Calculated properties

alpha-WCl6, pressurized to 4 GPa by PET-OMAD-S+D3(BJ) (machine-learned potential) => cell volume per atom 20.2 Å^3/atom; vs experiment: WCl6 (R-3) at ambient pressure: volume 25.50 Å³/atom (diffraction)
monoclinic MgAs2S6 in C2/m, monoclinic by r²SCAN (remark: doubtful: it relaxed to a cell whose proportions differ from the given one's by over 8%) => heat of formation -0.27 eV per atom
FeGa2 in Fm-3m by PET-OMat-S (machine-learned potential) (remark: not the ground state) => G_H 12.57 GPa, Hill Young's modulus E_H 35.17 GPa, maximum phonon frequency at Γ (simulation cell) 241.7 1/cm, Voigt-Reuss-Hill Poisson ratio ν_VRH 0.399, longitudinal sound velocity v_l (polycrystalline) 3.301 km s⁻¹, polycrystalline transverse sound velocity 1.355 km s⁻¹
CsNaMoCl6 in P312, +1.2% biaxial strain in the (0001) plane by MACE-MPA-0 (machine-learned potential) => strain energy 0.453 meV/atom, average in-plane stress (tensile positive) 0.174 GPa
tetragonal K2MnCl4Br2 in I4/mmm, tetragonal, biaxially strained by +2.4% in the (001) plane by r²SCAN (remark: without LO-TO splitting) => maximum zone-center phonon frequency (no LO-TO splitting) 345 1/cm
Zr3RhGa3Ge2 in P-62m by PET-MAD-S 1.6 (machine-learned potential) => heat of formation -0.73 eV per atom
monoclinic Bi2O2S in C2/c, monoclinic by HSE => calculated lowest direct bandgap 2.264 eV
orthorhombic ScNbO4 in Pnc2, orthorhombic by r²SCAN+D3(BJ)-ATM (remark: doubtful) => hole eff. mass (directional harmonic avg.) 3.208 m0
hexagonal SrAuAs in P-6m2, hexagonal by SevenNet-l3i5 (machine-learned potential) => heat of formation -0.92 eV per atom
monoclinic NaHClBr in Cm, monoclinic, biaxially strained by +0.75% in the (100) plane by HSE => calculated band gap E_g 5.67 eV
Sr2CaCu in P4mm by r²SCAN+rVV10 => calculated band gap E_g 0.00 eV
ZrTiTe4 in C2/m by LDA (VWN) => DOS within ~0.2 eV of E_F 0.427 states/eV per atom
SrCaSb in I4/mmm by BEEF-vdW (remark: without LO-TO splitting) => maximum zone-center phonon frequency (no LO-TO splitting) 206 1/cm
Y4Au3Li in P4/mmm, +2.4% biaxial strain in the (001) plane by GGA-PBEsol => cell volume per atom 23.5 Å^3/atom
cubic ZrTiZn4 in F-43m, cubic, biaxially strained by +2.25% in the (001) plane by GGA-PBEsol => total magnetic moment per atom 0.34 μB/atom
tetragonal Pt5Au in P4/mmm, tetragonal by HSE => heat of formation 0.01 eV per atom